[r²SCAN] zinc-blende SnGe: formation energy = 0.03 eV/atom
[HSE06] pyrochlore Tl2Mn2O7: largest atom-resolved magnetic moment = 2.68 μB, magnetization = 0.58 T, magnetic energy difference ΔE = E_other − EFM (lowest-energy other order) = 18 meV per magnetic atom [experiment: ordered moment 2.91 μB (for Mn, neutron diffraction), saturation magnetisation 0.4 T]
[r2SCAN+DMFT at 600 K with a fixed double counting] CuAu-I-type MnPt, double counting: fixed, kelvin: 600: magnetic-ion contribution to the states at the poorer edge of the DMFT gap (0 if there is no gap or a wide band sets it) = 0.00 %
[r²SCAN] Zn3GaO3N (P3m1, #156): ρ = 5.83 g/cm^3, decomposition energy (negative if stable) = 5 meV per atom, cohesive energy of the solid = 3.96 eV/atom
[r2SCAN+rVV10] GdRhZn (Pnma, #62) (remark: the magnetic order is undecided): net magnetization = 0.00 Bohr magnetons per atom
[r²SCAN] HgS2O7(12-1) (P21/c, #14): γ_surf = 0.21 J m-2
[r2SCAN+rVV10] Nd2SiS (I41/amd): mean atomic volume = 25.7 A^3/atom
[r²SCAN] Ta2NbC3 (Immm, #71): formation energy = -0.67 eV/atom
[r²SCAN] RbIn (R-3m, #166): bulk modulus K = 5 GPa
[r2SCAN+rVV10] CdAsO2Cl (P21/m, #11): formation energy = -1.36 eV/atom
[r²SCAN] SrLaPt8B2 (P6/mmm, #191): bulk modulus K = 185 GPa
[r²SCAN] Zr3TaSe8 (R-3m, #166): bulk modulus K = 26 GPa
[r²SCAN] Y3SiS2 (Immm, #71): mean atomic volume = 22.6 A^3/atom
[r²SCAN] Zr2Fe3Al (P63/mmc, #194): formation energy = -0.31 eV/atom
[HSE06] CsAlO2 (Fd-3m, #227): mean atomic volume = 16.8 A^3/atom [experiment: volume 16.60 Å³/atom (diffraction)]
[r2SCAN+rVV10] ilmenite NaBiO3 (R-3): ρ = 6.62 g/cm^3, decomposition energy (negative if stable) = -10 meV per atom, cohesive energy of the solid = 3.75 eV/atom [experiment: density 6.5 g/cm³ (given as relative density)]
[r²SCAN] Ni2Pd4As3 (Amm2): ρ = 9.82 g/cm^3, decomposition energy (negative if stable) = 32 meV per atom, cohesive energy of the solid = 4.14 eV/atom, electronic density of states at the Fermi level N(EF) = 0.60 per eV per atom
[r2SCAN+rVV10] Cu2ZrTe3(20-1) (C2/m, #12): γ_surf = 0.33 J m-2
[r2SCAN+rVV10] Sr4BiO7 (P21, #4) (remark: with spin-orbit coupling): decomposition energy (negative if stable) = 51 meV per atom
[r2SCAN+rVV10] K2ZnCl4 (Pnma, #62): ρ = 2.47 g/cm^3, decomposition energy (negative if stable) = 8 meV per atom, cohesive energy of the solid = 3.21 eV/atom
[PBEsol] Ru5Si3(031) (Pbam, #55): γ_surf = 2.52 J m-2
[r²SCAN] Cu2Ge3O8 (C2/m, #12): net magnetization = 0.00 Bohr magnetons per atom
[r²SCAN] CoNi2 (Immm, #71): net magnetization = 1.09 Bohr magnetons per atom
[r²SCAN] Th2NiP2 (P63/mmc, #194): theoretical band gap Eg = 0.00 eV
[r²SCAN] Ga7AlP8 (F-43m, #216): formation energy = -0.55 eV/atom
[HSE06] InGa(BO3)2 (R-3, #148): theoretical band gap Eg = 5.40 eV
[r²SCAN] CuMg5O6(131) (C2/m, #12) (remark: on (131), next to Cu and O): r²SCAN barrier height Eb for dissociative chemisorption of gaseous H2 = 0.618 eV, energy barrier for H2 dissociation from the molecularly adsorbed state (r²SCAN) = 0.68 eV, transition-state energy ETS for dissociative adsorption of H2 (r²SCAN) = 0.62 eV, dissociative chemisorption energy of H2 with fragments on neighbouring sites at the r²SCAN level = 0.24 eV
[the study of a defect in DD-RSH-CAM (with r2SCAN's lattice and size correction)] GeSi3 (P-4m2, #115), Vac(Ge): EA − E_VBM of the defect (DD-RSH-CAM) = 0.70 eV, distance of the deepest V_Ge defect level from a band edge, calculated with DD-RSH-CAM = 0.19 eV, DD-RSH-CAM donor ionization energy = 0.74 eV
[the RPA on formation and cohesion (on r2SCAN's orbitals)] NiO (Fm-3m, #225) (remark: from ferromagnetic fcc Ni and O2 molecules): RPA energy of formation ΔEf = -1.13 eV/atom [experiment: formation enthalpy -240 kJ/mol (cubic, 298 K)]
[PBE0] Ba4CaSnSi8B4O28 (Fmm2): theoretical band gap Eg = 5.41 eV
[HSE06, as a correction to r2SCAN+rVV10] spinel ZnGa2O4(100): HSE06 ionization potential = 7.54 eV, EA (HSE06, most stable surface) = 3.13 eV
[r2SCAN+rVV10] FeGa31Sb24As8 (Cm, #8): net magnetization = 0.00 Bohr magnetons per atom